Within RS-DDH, a rhodium atom occupying a magnesium lattice site in chalcopyrite MgSiAs2 (I-42d) (1 in 16) (remark: doubtful) is found to have a calculated width of the largest electronic gap close to E_F of 0.699 eV and a calculated occupied-unoccupied gap of 0.699 eV. In experiments on undoped MgSiAs2 (I-42d), the band gap is 1.83 eV.

An antimony atom occupying a selenium lattice site (next to 5 Cd and 1 Mg) in Cd2MgSe3 (C2/m) (1 in 18) was studied in HSE06, where its calculated width of the largest electronic gap close to E_F equals 0.339 eV and its calculated occupied-unoccupied gap equals 0.000 eV.

Se substituting for Te in a sheet of WTe2 (7.14% Se) was studied in r²SCAN, where its calculated width of the largest electronic gap close to E_F equals 1.146 eV and its calculated occupied-unoccupied gap equals 1.146 eV.

Within RS-DDH, an antimony atom occupying a selenium lattice site in Zn2Cd2S3Se (P2) (1 in 4) (remark: doubtful) is found to have a calculated width of the largest electronic gap close to E_F of 0.871 eV.

A neutral Br vacancy (next to 1 In and 5 K) in K3InBr4 (I4/mmm) (32-atom cell) was studied in DD-PBE0 (remark: doubtful), where its calculated width of the largest electronic gap close to E_F equals 2.022 eV.

Within HSE06, a lithium atom occupying a lead lattice site (site 3 of 4) in Pb8Se5Te3 (P2/m) (1 in 16) is found to have a calculated width of the largest electronic gap close to E_F of 0.525 eV and a calculated occupied-unoccupied gap of 0.000 eV.

Within HSE06, neutral interstitial fluorine in Zn3Mg5O8 (F222) (32-atom cell) is found to have a calculated width of the largest electronic gap close to E_F of 3.144 eV, a calculated occupied-unoccupied gap of 3.144 eV, a M_tot per cell of 1 μ_B and a highest spin magnetic moment among all atomic sites of 0.663 μ_B.

Se (P212121) was studied in PBEsol+D3, where its calculated width of the largest electronic gap close to E_F equals 1.385 eV and its calculated occupied-unoccupied gap equals 1.385 eV. In experiments on Se (hexagonal selenium, P3121), the band gap is 1.8 eV (quoted experimental value).

In3Ga2P2Sb3 (C2) was studied in PBE0, where its calculated width of the largest electronic gap close to E_F equals 1.396 eV and its calculated occupied-unoccupied gap equals 1.396 eV.

Within HSE06, stannite Cu2HgSnSe4 (I-42m) is found to have a calculated width of the largest electronic gap close to E_F of 0.293 eV and a calculated occupied-unoccupied gap of 0.293 eV. In the lab, it shows a band gap of 0.17 eV (tetragonal).

Within SCAN, NaAlPb2O6 (R3) is found to have a calculated width of the largest electronic gap close to E_F of 0.912 eV and a calculated occupied-unoccupied gap of 0.912 eV.

Within r²SCAN, TiBaAs2O8 (P-3) is found to have a calculated width of the largest electronic gap close to E_F of 3.307 eV and a calculated occupied-unoccupied gap of 3.307 eV.

A nitrogen atom occupying an oxygen lattice site (site 2 of 5) in GSO (Gd2SiO5) (1 in 20) was studied in B1WC (remark: doubtful), where its calculated width of the largest electronic gap close to E_F equals 3.191 eV, its calculated occupied-unoccupied gap equals 1.997 eV, its M_tot per cell equals 55 μ_B and its highest spin magnetic moment among all atomic sites equals 6.838 μ_B. Experimentally, undoped Gd2SiO5 (P21/c) has a band gap of 5.95 eV.

Within GAM, Rb2GeCl4Br2 (I4/mmm) is found to have a calculated width of the largest electronic gap close to E_F of 2.458 eV and a calculated occupied-unoccupied gap of 1.491 eV.

A neutral S vacancy (site 3 of 3) in WMoS3Se (Imm2) (24-atom cell) was studied in HSE06+D3(BJ), where its calculated width of the largest electronic gap close to E_F equals 0.431 eV and its calculated occupied-unoccupied gap equals 0.431 eV.

Within r²SCANh, a neutral vacant oxygen site in low quartz (SiO2) (27-atom cell) is found to have a calculated width of the largest electronic gap close to E_F of 6.859 eV and a calculated occupied-unoccupied gap of 6.859 eV. In the lab, undoped SiO2 (quartz, P3121) shows a band gap of 9.0 eV (approximate).